Simulation summary

Sc3SbSe2Te4 in Pm; r2SCAN+D3(BJ); calculated bandgap energy 0.8 eV
Cr-Pt compound CrPt3 in I4/mmm, ferromagnetic (001) sheets with alternating magnetization; MVS; magnetic moment per atom 0.0 μB per atom [measured: CrPt3 (Pm-3m): net moment 0.63 μB/atom (from the magnetisation, on an annealed alloy)]
Ag2SiSeTe2 in Cmc21, under biaxial strain of -1.6% in the (100) plane; DFT (PBEsol); calculated bandgap energy 0.4 eV
white tin (Sn), -1.2% [001] uniaxial strain; SG4; density of states within about 0.2 eV of the Fermi energy 0.456 states/eV per atom; average Fermi velocity 13.25 10⁵ m/s; E_strained − E_unstrained 0.815 meV per atom; uniaxial normal stress (compression negative) -0.711 GPa
rhenium ruthenium antimonide (ReRu2Sb) in I4/mmm; DFT (r2SCAN); density of states within about 0.2 eV of the Fermi energy 1.081 states/eV per atom; average Fermi velocity 2.956 10⁵ m/s
Ga2NSb in P3m1, 5 GPa; DFT (r2SCAN); lowest zone-centre optic mode frequency (negative when imaginary) 36.77 1/cm
V-Ru compound V2Ru in I4/mmm; DFT (PBEsol) (remark: without LO-TO splitting); highest-frequency Γ mode without LO–TO splitting 356 1/cm
titanium zirconium oxide (TiZrO4) in C2/m, +3% strain along [001], no Poisson relaxation; DFT (r2SCAN); calculated bandgap energy 3.5 eV [measured: unstrained TiZrO4 (alloy, Pbcn): band gap 3.65 eV (diffuse reflectance at room temperature)]
Ta5AgIn4 in P4/mmm; hybrid DFT (HSE06); density of states within about 0.2 eV of the Fermi energy 0.358 states/eV per atom
Ne in Im-3m; HSEsol; calculated smallest direct gap 14.70 eV [measured: Ne (fcc, Fm-3m): band gap 21.69 eV]
In2Se in P-3m1; SevenNet-0 (machine-learned potential); cell volume per atom 28 Å³/atom
barium titanium tin oxide (Ba2TiSnO6) in P4/mmm; PBEsol0; calculated bandgap energy 4.9 eV
InVO4 in Cmcm, at 5 GPa; DSH; calculated smallest direct gap 6.430 eV
gallium fluoride (Ga2F3) in C2/m; G0W0+BSE; median energy of optical excitations 6.170 eV
Sn2VSe5S in Cm; HSEsol; maximum local spin moment 1.425 Bohr magnetons
SnCdGe2As4 in P1; DFT (PBEsol); formation energy per atom 0.0 eV per atom
cesium thallium palladium selenide (CsTlPdSe2) in Imm2; DFT (LDA); CBM effective mass 0.62 m₀
Ge3Si3N8 in R3, -3% [0001] uniaxial strain; DFT (LDA); CBM effective mass 0.67 m₀
Co-Cu compound CoCu in P3m1, 2 GPa; MACE-MPA-0 (machine-learned potential); cell volume per atom 11 Å³/atom
Li-Zr-Ni-In compound LiZrNiIn in P4/nmm; DFT (PBEsol); bulk modulus 83 GPa
Tl2HfBr5I in I4mm; SCAN; calculated smallest direct gap 3.023 eV
barium hafnium zirconium oxide (Ba2Hf2ZrO8) in C2/m; DFT (r2SCAN); formation energy per atom -3.7 eV per atom
Pd-Ag-Sn compound PdAgSn6 in P-1; hybrid DFT (HSE06); formation energy per atom -0.1 eV per atom
BaPAs in P21/m; TM (remark: doubtful: it includes the strain energy of another functional's geometry); formation energy per atom -0.8 eV per atom